First-principles data

With r2SCAN meta-GGA, we obtain for PbHfO4 [P2/c] a formation energy per atom of -2.36 eV/atom. With RPBE, we obtain for the (0001) surface of Pd1 Sc2 Te2 [P-3m1] (slab: large) a RPBE adsorption energy of OOH of 4.70 eV. With r2SCAN meta-GGA, we obtain for Na2Sc2SnS6 [C2/m] an atomic volume of 22.1 Å^3/atom. With r2SCAN+U+rVV10, we obtain for In2 Mg2 Se5 [R3m] a calculated bandgap of 0.95 eV. Calculations on TbNi2Ge2 [I4/mmm] with r2SCAN meta-GGA yield a rigidity modulus of 55 GPa and a Young's modulus E of 145 GPa. With r2SCAN meta-GGA, we obtain for Ga2S3 [C2221] an atomic volume of 21.5 Å^3/atom. In the lab, Ga2S3 (Cc) shows a volume of 21.34 Å³/atom (294 K, diffraction). With r2SCAN meta-GGA, we obtain for the (10-13) surface of Fe1 Mn2 Rh3 [P-3m1] an E_vac − EF of 4.33 eV. Calculations on the (201) surface of Ni1 Rh1 Ta6 [Pm-3] (no spin) with r2SCAN meta-GGA yield a surface energy per unit area of 2.93 J/m^2. Calculations on Na8 S31 Ti8 [P1] with r2SCAN+rVV10 yield an atomic volume of 21.0 Å^3/atom. With r2SCAN+rVV10, we obtain for Ga2 Te3 [Fd-3] a rigidity modulus of 17 GPa and a Young's modulus E of 41 GPa. With r2SCAN+U, we obtain for Ga1 Mo1 O3 [C2/m] a largest local moment of 1.72 μ_B, a saturation magnetization of 0.00 T and an energy of the lowest non-ferromagnetic order relative to the ferromagnetic state of -65 meV per magnetic atom. Calculations on Ag16 Ge8 Hg7 Pd1 S32 [P1] with r2SCAN, without spin-orbit coupling, at 300 K yield an electron density-of-states effective mass of 4.30 m₀ and a hole DOS mass of 3.53 m₀.